Within r²SCAN+rVV10, Mo4W2Nb (C2/m) (at 16 GPa) is found to have a density of electronic states g(E) within roughly 0.2 eV on either side of the Fermi level of 0.440 states/eV per atom.
Within DFT-PBEsol, UNi2In (Fm-3m) (+1.2% biaxial strain in the (001) plane) is found to have a volume per atom of 16.5 Å³/atom.
Within MACE-MPA-0 (machine-learned potential), Sc2BaSe4O12 (P-1) is found to have a volume per atom of 16.8 Å³/atom.
BaBF5 (Pmn2_1) (+1% biaxial strain in the (001) plane) was studied in DFT (r2SCAN), where its volume per atom equals 13.6 Å³/atom.
KH2PO3S (Cm) (+1% biaxial strain in the (001) plane) was studied in DFT-PBEsol, where its E(ε) − E(0) equals 0.422 meV atom⁻¹ and its average in-plane stress (σxx + σyy)/2 (tensile > 0) equals 0.748 GPa.
Within PET-MAD-S 1.6 (machine-learned potential), BaTiO3 (Pm-3m) (on the lattice of BaTaO3) is found to have a bulk modulus K of 130 GPa. As measured, unstrained BaTiO3 (cubic perovskite, Pm-3m) has a bulk modulus of 200 GPa.
Within r²SCAN+D3(BJ), Mo10B4AsP (I422) (-1% uniaxial strain along [100]) is found to have a volume per atom of 12.4 Å³/atom.
Within DFT-PBEsol, OsP4 (C222_1) is found to have a calculated direct gap Eg,dir of 1.011 eV. In the lab, OsP4 (h, triclinic, P-1) shows a band gap of 0.6 eV (powder, 450 to 500 K, thermal gap, twice the resistivity activation energy, resistivity vs temperature).
Within DFT (LDA), HfCaN2O8 (P-3) (remark: doubtful) is found to have a harmonic mean of the directional hole effective masses of 1.764 m₀.
Within r²SCAN+D3(BJ), C6H4ClNO2 (P-1) is found to have a volume per atom of 10.8 Å³/atom. In experiments on C6H4ClNO2 (P-1), the volume is 11.04 Å³/atom (90 K, diffraction).
Sn2Mg2SeTe3 (P3m1) was studied in r²SCAN+rVV10, where its enthalpy of formation equals -0.50 eV atom⁻¹.
V2WFe2 (R-3m) was studied in DFT (r2SCAN) (remark: doubtful), where its transverse elastic wave velocity in the polycrystal equals 3.129 km s⁻¹ and its Debye temperature from elastic constants equals 440.0 K.
SnAg3F7 (R3m) was studied in DFT (LDA) (remark: doubtful: it includes the strain energy of another functional's geometry), where its enthalpy of formation equals -1.78 eV atom⁻¹.
MgZrIrAl (F-43m) was studied in DFT-PBEsol, where its elastic tensor component C44 equals 101.7 GPa, its Poisson's ratio from the Hill-averaged bulk and shear moduli equals 0.312, its aggregate compressional wave velocity VP equals 5.280 km s⁻¹, its transverse elastic wave velocity in the polycrystal equals 2.761 km s⁻¹ and its Debye temperature from elastic constants equals 362.3 K.
WVSSe3 (P3m1) was studied in SevenNet-l3i5 (machine-learned potential) (remark: doubtful: it includes the strain energy of another functional's geometry), where its enthalpy of formation equals -0.56 eV atom⁻¹.
Within DFT (r2SCAN), triclinic WCuO4 (P-1) is found to have a unit-cell parameter a of 4.703 Å, a lattice parameter b of 4.890 Å, a c-axis lattice parameter of 5.862 Å, a mass density of 7.741 g/cm^3 and an average nearest-neighbor distance of 1.859 Å. As measured, it has a = 4.709, b = 5.845, c = 4.884 Å (triclinic cuproscheelite, powder x-ray diffraction, on the paper's own axes) and a density of 7.79 g/cm³ (distorted wolframite, single crystal, X-ray density, X-ray diffraction).
GaAl6P7 (R3m) was studied in DFT-PBEsol, where its calculated band-gap energy equals 1.38 eV.
Within DFT-PBEsol, Co2CeBaO6 (P4/mmm) (at 2 GPa) (remark: doubtful) is found to have a maximum local spin moment of 0.967 μ_B.
Ni3Co6MoTi2 (R3m) was studied in EAM (force field) (remark: without LO-TO splitting), where its highest Γ-point phonon frequency equals 337 1/cm.
Fr3NaBrCl3 (Amm2) was studied in mBEEF, where its photon energy at which the absorption coefficient reaches 10 μm⁻¹ equals 6.029 eV, its R at 589 nm equals 5.608 %, its refractive index n (λ = 589 nm) equals 1.621, its optical extinction coefficient at a wavelength of 589 nm equals 0.000, its refractive index n (λ = 193 nm) equals 1.949 and its optical extinction coefficient at a wavelength of 193 nm equals 0.244.
Within DFT (LDA), AlIn3N4 (Cm) is found to have a calculated band-gap energy of 0.38 eV.
V4C2GaSn (P-6m2) was studied in AM05, where its density of electronic states g(E) within roughly 0.2 eV on either side of the Fermi level equals 0.640 states/eV per atom.
MoCu2Se4 (I-42m) (+2.4% shear strain between [100] and [001]) was studied in r²SCAN+rVV10, where its average nearest-neighbor distance equals 2.375 Å, its shortest Mo nearest-neighbour distance equals 2.364 Å and its first-shell Mo bond distance (max.) equals 2.365 Å.
HfPd5Al4 (P4/mmm) was studied in PET-OMat-S (machine-learned potential), where its bulk modulus K equals 146 GPa.